DFT results

Task: estimate the SevenNet-l3i5 (machine-learned potential) result for antiperovskite Ca3SnO in Pm-3m.
Answer: volume per atom 23 Å³/atom
Experimentally, Ca3SnO (Pm-3m) has a volume of 22.59 Å³/atom (diffraction).

Task: estimate the PBEsol result for the Th-Sn-Bi compound Th2Sn3Bi3 in #166 (-3% [0001] uniaxial strain).
Answer: volume per atom 27 Å³/atom

Q: What does PET-OMAD-S (machine-learned potential) give for pyrite-type stannic oxide?
A: The volume per atom is 11 Å³/atom.
Experiment gives SnO2 (P42/mnm) a volume of 11.92 Å³/atom (diffraction).

Task: estimate the PBE result for titanium hafnium niobium nitride (TiHfNbN3) in #156.
Answer: volume per atom 11 Å³/atom

Q: What does PBE give for Cu3Al5 in Pm (-1% uniaxial strain along [100])?
A: The volume per atom is 14 Å³/atom.

Task: estimate the PBEsol result for gadolinium aluminum gallium oxide (Gd2AlGaO6) in #8.
Answer: volume per atom 13 Å³/atom

Q: What does PET-OMAD-S (machine-learned potential) give for HfNb3N4 in Pm-3m?
A: The volume per atom is 11 Å³/atom.

Task: estimate the PBE+D3(BJ) result for In3GaSe2S2 in #156.
Answer: volume per atom 27 Å³/atom

Task: estimate the EAM (force field) result for TiMo5 in P4/mmm.
Answer: volume per atom 16 Å³/atom

Task: estimate the PBE result for sodium lanthanum tin oxide (NaLaSn2O6) in #12.
Answer: volume per atom 18 Å³/atom

Task: estimate the EAM (force field) result for α-Ti in P63/mmc (+1.5% uniaxial strain along [0001]).
Answer: volume per atom 18 Å³/atom
Experiment gives unstrained Ti (P63/mmc) a volume of 17.66 Å³/atom (diffraction).

Task: estimate the r²SCAN result for L12 TiPt3 (-1.2% equibiaxial strain in (001)).
Answer: volume per atom 15 Å³/atom
Experimentally, unstrained TiPt3 (Pm-3m) has a volume of 14.80 Å³/atom (diffraction).

Q: What does PBEsol give for AgGaTe2 in Fdd2?
A: The volume per atom is 30 Å³/atom.
Experimentally, AgGaTe2 (I-42d) has a volume of 29.51 Å³/atom (diffraction).

Q: What does PBE+U give for Li2V3InO8 in C2/m?
A: The volume per atom is 12 Å³/atom.

Task: estimate the PBE result for ordered Hf0.75Ti0.25W2 in #160 (-1.6% [0001] uniaxial strain).
Answer: volume per atom 18 Å³/atom

Task: estimate the r²SCAN result for tungsten molybdenum nitride (WMo2N3) in #194 (at 5 GPa).
Answer: volume per atom 10 Å³/atom

Task: estimate the WC result for tantalum niobium carbide (Ta5NbC6) in #65.
Answer: volume per atom 11 Å³/atom

Task: estimate the rVV10 result for rhombohedral CrCl3 in R-3.
Answer: volume per atom 22 Å³/atom
Experimentally, CrCl3 (P3212) has a volume of 22.60 Å³/atom (diffraction).

Task: estimate the PBE result for rubidium potassium dysprosium sulfide (RbKDy2S4) in #12 (-3% equibiaxial strain in (001)).
Answer: volume per atom 26 Å³/atom

Q: What does PBEsol give for molybdenum monocarbide in #186?
A: The volume per atom is 12 Å³/atom.

Task: estimate the PBE+U result for ordered Ge0.5Si0.5O2 in #82.
Answer: volume per atom 15 Å³/atom

Q: What does GFN1-xTB (tight binding) give for ordered MoS0.75Se1.25 in #156 (P3m1 configuration, 25% heteroatomic pairs) (remark: doubtful: it relaxed to a cell whose proportions differ from the given one's by over 8%)?
A: The volume per atom is 19 Å³/atom.

Q: What does PBE+D3(BJ) give for ordered GaSe0.5S0.5 in #186?
A: The volume per atom is 23 Å³/atom.

Q: What does PET-MAD-S 1.6 (machine-learned potential) give for ordered Zr0.5Ti0.5O2 in #115?
A: The volume per atom is 11 Å³/atom.

Task: estimate the PBEsol result for BaCaTiO4 in I4mm (-0.8% biaxial strain in the (100) plane).
Answer: volume per atom 14 Å³/atom

Q: What does rev-vdW-DF2 give for ordered MoTe1.75S0.25 in #8?
A: The volume per atom is 24 Å³/atom.

Task: estimate the vdW-DF-cx result for tin platinum selenide (SnPtSe4) in #164.
Answer: volume per atom 23 Å³/atom

Task: estimate the PET-OMAD-S (machine-learned potential) result for NbZrTi2Si4 in Pmmm (+2.4% uniaxial strain along [001]).
Answer: volume per atom 16 Å³/atom

Task: estimate the SevenNet-l3i5+D3(BJ) (machine-learned potential) result for BiSbSeTe2 in #1.
Answer: volume per atom 31 Å³/atom

Task: estimate the PET-MAD-S 1.6 (machine-learned potential) result for hafnium molybdenum nitride (HfMo2N3) in #187 (+1.2% equibiaxial strain in (0001)).
Answer: volume per atom 11 Å³/atom

Q: What does PBEsol give for CoPtPd2Ni4 in P4mm?
A: The volume per atom is 12 Å³/atom.

Q: What does PET-MAD-S 1.6 (machine-learned potential) give for ordered Mg0.25Zn0.75S in #156 (-3.6% [0001] uniaxial strain)?
A: The volume per atom is 20 Å³/atom.